First-principles data

CdInAsS (R3m, #160) (uniaxial strain ε = -0.75% along [0001]) was studied in PBEsol, where its volume per atom equals 26.4 A^3/atom.
GaAl2PSb2 (P3m1, #156) was studied in PET-OMAD-S (machine-learned potential), where its volume per atom equals 25.8 A^3/atom.
intermetallic Ta3W5 (Im-3m, #229) was studied in PBEsol, where its volume per atom equals 16.3 A^3/atom.
Within TM, intermetallic HfPdCuSn (F-43m, #216) is found to have a volume per atom of 16.7 A^3/atom.
Within PET-OMAD-S (machine-learned potential), Cd5S4Se (I-4, #82) is found to have a volume per atom of 25.4 A^3/atom.
Heusler MnFe2Si was studied in PET-OMat-S (machine-learned potential), where its volume per atom equals 10.9 A^3/atom. Experiment gives it a volume of 10.92 Å³/atom (diffraction).
B2 FeAl was studied in PBEsol, where its volume per atom equals 11.6 A^3/atom. Experiment gives it a volume of 12.32 Å³/atom (diffraction).
Within PBEsol, niobium vanadium selenide (Nb3VSe10) (P1, #1) is found to have a volume per atom of 22.0 A^3/atom.
K2SCl6 (Fm-3m, #225) was studied in PET-OMAD-S (machine-learned potential), where its volume per atom equals 24.9 A^3/atom.
Ga4AlSb4As (Imm2, #44) was studied in r2SCAN+SOC, where its volume per atom equals 27.7 A^3/atom.
Within PET-MAD-S 1.6 (machine-learned potential), Al5Sn (Cmmm) is found to have a volume per atom of 17.7 A^3/atom.
yttrium zinc telluride (Y2Zn2Te) (P-6m2, #187) was studied in HSE06, where its volume per atom equals 24.6 A^3/atom.
Within PBEsol, indium sulfide (In2S) (Cmcm, #63) is found to have a volume per atom of 23.9 A^3/atom.
Within PET-MAD-S 1.6 (machine-learned potential), intermetallic Hf2PdGa (Fm-3m, #225) is found to have a volume per atom of 17.8 A^3/atom.
SiGe (P3m1, #156) was studied in LDA, where its volume per atom equals 21.1 A^3/atom.
magnesium zinc selenide (MgZnSe2) (P-4m2, #115) ((001) in-plane biaxial strain of +0.75%) was studied in PBEsol, where its volume per atom equals 24.3 A^3/atom.
Ti4C2SnP (P-6m2, #187) was studied in r2SCAN-L, where its volume per atom equals 13.8 A^3/atom.
Within rVV10, 1T-HfTe2 (P-3m1, #164) (under an applied pressure of 1 GPa) is found to have a volume per atom of 30.6 A^3/atom.
inverse perovskite Ti3InN was studied in PBEsol, where its volume per atom equals 14.3 A^3/atom.
Within HSE06, InGa5P5Sb (P3m1, #156) is found to have a volume per atom of 22.6 A^3/atom.
Ti4Ni4In2BiSb (I-4, #82) was studied in r2SCAN+SOC, where its volume per atom equals 17.4 A^3/atom.
MgZr3O (Pm-3m) was studied in MS-PBEl, where its volume per atom equals 18.4 A^3/atom.
Within r2SCAN, indium gallium arsenide (InGaAs2) (Cmmm, #65) is found to have a volume per atom of 27.0 A^3/atom.
titanium zirconium tungsten silicide (TiZrW2Si2) (I4mm, #107) was studied in r2SCAN, where its volume per atom equals 16.5 A^3/atom.